First-principles data

Task: estimate the GW (G0W0@r2SCAN) result for Cs2KYF6 [Fm-3m].
Answer: calculated bandgap 10.69 eV

Q: What does DFT (PBE) give for vacancy-ordered double perovskite Rb2GeCl6?
A: The calculated bandgap is 2.04 eV.

Task: estimate the hybrid DFT (HSE06) result for SbSBr (antimony sulfobromide) [Pnma, orthorhombic].
Answer: calculated bandgap 2.39 eV
Experimentally, SbSBr (Pnma) has a band gap of 2.22 eV.

Task: estimate the hybrid DFT (HSE06) result for Li3ZnInSi2 [Pmm2, orthorhombic].
Answer: calculated bandgap 0.20 eV

Task: estimate the PBE0 result for TlF (thallium(I) fluoride) [Pbcm, orthorhombic].
Answer: calculated bandgap 4.84 eV

Task: estimate the hybrid DFT (HSE06) result for Cu(OH)F (copper hydroxyfluoride) [P2_12_12_1, orthorhombic].
Answer: calculated bandgap 4.22 eV

Task: estimate the hybrid DFT (HSE06) result for As2SeS2 [C2, monoclinic].
Answer: calculated bandgap 1.60 eV
In the lab, As2SeS2 (amorphous) shows an optical gap of 2.1 eV.

Q: What does r2SCAN+U give for Tl2CuMnCl6 [P4/mnc, tetragonal]?
A: The calculated bandgap is 0.35 eV.

Q: What does hybrid DFT (HSE06) give for B2O3 [Cc]?
A: The calculated bandgap is 7.19 eV.
Measurements on B2O3 (α, hexagonal, P3121) find a band gap of 9.0 eV.

Task: estimate the hybrid DFT (HSE06) result for CsLi3Zn2Se4 [I-4m2, tetragonal].
Answer: calculated bandgap 3.03 eV

Q: What does hybrid DFT (HSE06) give for SrAg2O4 [I41/a]?
A: The calculated bandgap is 2.47 eV.

Task: estimate the DFT (r2SCAN) result for LaClF2 [Cmcm, orthorhombic].
Answer: calculated bandgap 5.03 eV

Task: estimate the GW (G0W0@r2SCAN) result for orthorhombic cesium lead chloride [Pnma, orthorhombic] (start: r²SCAN).
Answer: calculated bandgap 4.34 eV

Q: What does DFT (r2SCAN) give for ZnPt(CN)4 (zinc tetracyanoplatinate) [P4/nmm, tetragonal]?
A: The calculated bandgap is 2.92 eV.

Task: estimate the r2SCAN+rVV10 result for RbNaCaCl4 [P4_122, tetragonal].
Answer: calculated bandgap 5.36 eV

Task: estimate the HSEsol result for FrKAu2Cl6 [P2_1/m, monoclinic].
Answer: calculated bandgap 2.01 eV